First-principles data

PBEsol run on rock-salt InN (Fm-3m), on the lattice of ZrN (remark: without LO-TO splitting) finished: highest Γ-point phonon frequency = 350 cm^-1; vs lab value: InN (F-43m): highest zone-centre phonon 457 cm⁻¹ (film, Raman scattering)
r²SCAN run on InN4ScY2 (Cm), (001) in-plane biaxial strain of +1% (remark: without LO-TO splitting) finished: highest Γ-point phonon frequency = 597 cm^-1
PBEsol run on N2S2SiV2 (P-6m2), (0001) in-plane biaxial strain of -2.4% (remark: without LO-TO splitting) finished: highest Γ-point phonon frequency = 1021 cm^-1
PET-OMAD-S (machine-learned potential) run on PbSSeZn (P3m1) (remark: without LO-TO splitting) finished: highest Γ-point phonon frequency = 296 cm^-1
PET-OMAD-S (machine-learned potential) run on HgZn (P-6m2) (remark: without LO-TO splitting) finished: highest Γ-point phonon frequency = 165 cm^-1
SevenNet-l3i5 (machine-learned potential) run on Cd2PbS3 (Imm2) (remark: without LO-TO splitting) finished: highest Γ-point phonon frequency = 250 cm^-1
SevenNet-l3i5 (machine-learned potential) run on ZnLaScO4 (I4mm) (remark: without LO-TO splitting) finished: highest Γ-point phonon frequency = 664 cm^-1
PBE+D3(BJ) run on rock-salt NaBr (Fm-3m), +2.4% biaxial strain in the (001) plane (remark: without LO-TO splitting) finished: highest Γ-point phonon frequency = 159 cm^-1; vs lab value: NaBr (Fm-3m): highest zone-centre phonon 135 cm⁻¹ (film, far-infrared transmission)
rigid-ion Morse (force field) run on rocksalt OZn, (001) in-plane biaxial strain of -0.5% (remark: without LO-TO splitting) finished: highest Γ-point phonon frequency = 351 cm^-1; vs lab value: OZn (P63mc): highest zone-centre phonon 552 cm⁻¹ (the silent B1 mode, at 10 K, by inelastic neutron scattering, on a single crystal)
PET-OMat-S (machine-learned potential) run on AlGa2N4Sc (P-42m) (remark: without LO-TO splitting) finished: highest Γ-point phonon frequency = 676 cm^-1
PBE run on Sc3InN4 (Pmmm), +3% shear strain between [100] and [010] (remark: without LO-TO splitting) finished: highest Γ-point phonon frequency = 578 cm^-1
SevenNet-l3i5 (machine-learned potential) run on Y3CH5 (P-62m) (remark: without LO-TO splitting) finished: highest Γ-point phonon frequency = 1401 cm^-1